## monoclinic HfO2 in P21/c
r²SCANh results
theoretical largest spacing between adjacent energy levels near the Fermi level: 5.495 eV
theoretical occupied-unoccupied gap: 5.495 eV
observed: band gap = 5.8 eV (monoclinic)

## Cd3MgTe4 in Pm, no. 6, V_Cd^0 center (site 3 of 3), supercell size: 32 atoms
HSE06 results
theoretical largest spacing between adjacent energy levels near the Fermi level: 1.631 eV
theoretical occupied-unoccupied gap: 0.000 eV
largest atomic spin magnetic moment: 0.294 Bohr magnetons

## AgFeS2 in I-42d
PBE0 results
theoretical largest spacing between adjacent energy levels near the Fermi level: 2.591 eV
theoretical occupied-unoccupied gap: 2.591 eV
largest atomic spin magnetic moment: 3.759 Bohr magnetons
observed: AgFeS2 (I-42d): band gap = 0.88 eV (nanostructure, optical measurements on nanowire ensembles)

## GaInAs2 in R3, no. 146, V_As^0 center (site 1 of 4), supercell size: 32 atoms
HSE06 results
theoretical largest spacing between adjacent energy levels near the Fermi level: 0.514 eV
theoretical occupied-unoccupied gap: 0.000 eV
observed: undoped Ga0.5In0.5As (alloy, F-43m): band gap = 0.81 eV